First-principles data

beta-glycine (C$_2$H$_5$O$_2$N) by r2SCAN+rVV10 => formation energy -0.6 eV atom⁻¹; vs lab value: formation enthalpy -528.1 kJ/mol (298.15 K, Active Thermochemical Tables evaluation)
Eu$_4$Ir$_8$As$_7$ (space group P2$_1$/m, no. 11) by r²SCAN => formation energy -0.8 eV atom⁻¹
CuTiF$_6$ (space group P$\bar{1}$, no. 2) by r²SCAN => formation energy -3.0 eV atom⁻¹
Zr2NiIr (space group P21/m) by r²SCAN => formation energy -0.7 eV atom⁻¹